PET-OMAD-S (machine-learned potential) predicts that R8 Sn in R-3 has a cell volume per atom of 31 Å3/atom. In the lab, Sn (I41/amd) shows a volume of 27.06 Å³/atom (298 K, diffraction).
PBEsol gives L21 LaCu2In (-4.5% uniaxial strain along [111], other dimensions held) an electronic DOS in a window of about ±0.2 eV centered on the Fermi energy of 0.370 states/eV per atom, a Fermi velocity averaged over the Fermi surface of 5.157 10⁵ m/s, an E(ε) − E(0) of 17.20 meV atom⁻¹ and an applied uniaxial stress (σ > 0 for tension) of -6.891 GPa.
PBEsol predicts that rhombohedral In4AlP5 in R3m, #160 (-2% uniaxial strain along [0001]) has a cell volume per atom of 24 Å3/atom.
PET-MAD-S 1.6+D3(BJ) (machine-learned potential) gives trigonal tellurium (-1.6% biaxial strain in the (0001) plane) (remark: without LO-TO splitting) an ω_max(Γ) of 134 cm^-1. Experimentally, unstrained Te (crystalline tellurium, P3121) has a highest zone-centre phonon of 142 cm⁻¹ (Raman scattering).
PBE predicts that Ti3NiSi4 in Pm (remark: doubtful: it includes the strain energy of another functional's geometry) has a formation energy from the elements of -0.5 eV per atom.
rev-vdW-DF2 predicts that rhombohedral B2NP in R3m, #160 has a cell volume per atom of 9 Å3/atom.
HSE06@PBE predicts that monoclinic SnSiO4 in P2, #3 (at 6 GPa) has a computed lowest direct bandgap of 4.171 eV.
PBEsol gives B31 nickel monosilicide (at 5 GPa) a longest Si–neighbour distance in the first coordination sphere of 2.635 Å and a (V − V0)/V0 of -2.561 %.
WC predicts that hexagonal Mn5Ge3 in P63/mcm, #193 has a net spin moment of 1.7 μ_B/atom. In experiments on it, the saturation moment per atom is 1.56 μB (hexagonal Mn5Si3 (D8_8) type, earlier measurement).
r²SCAN gives tetragonal K2ZrWO6 in P4/mmm, #123 (at 3 GPa) a cell volume per atom of 13 Å3/atom.
PET-OMAD-S+D3(BJ) (machine-learned potential) gives rhombohedral Ru4GeSi3 in R3, #146 an elastic tensor component C44 of 89.90 GPa, a VRH Poisson's ratio of 0.301, a longitudinal sound velocity vl (polycrystalline) of 6.129 km s⁻¹, a transverse wave speed cT in a polycrystalline solid of 3.267 km s⁻¹ and a θD from elastic constants of 465.1 K.
r²SCAN predicts that tetragonal HfNiSi2 in P4/mmm, #123 has an electronic DOS in a window of about ±0.2 eV centered on the Fermi energy of 0.418 states/eV per atom and a Fermi velocity averaged over the Fermi surface of 5.371 10⁵ m/s.
rev-vdW-DF2 predicts that GeBr4 in P-43m (+3% biaxial strain in the (001) plane) (remark: doubtful) has an average electron effective mass of 0.54 m₀.
PBEsol gives rhombohedral BaPbS2 in R-3m, #166 (remark: doubtful) a harmonic mean of the directional hole effective masses of 0.361 m₀.
r²SCAN gives ScSbO4 in I-4 an elastic tensor component C33 of 21.68 GPa, an elastic tensor component C44 of 2.17 GPa, a VRH Poisson's ratio of 0.217, a longitudinal sound velocity vl (polycrystalline) of 2.489 km s⁻¹, a transverse wave speed cT in a polycrystalline solid of 1.497 km s⁻¹ and a θD from elastic constants of 165.1 K.
HSE06@PBE gives trigonal molybdenum sulfoselenide (MoSeS) in P-3m1, #164 (-1.5% uniaxial strain along [11-20]) a computed energy gap of 1.2 eV. Experiment gives MoSeS (P3m1) a band gap of 1.96 eV (film, 1 layer, 13 K, scanning tunnelling spectroscopy).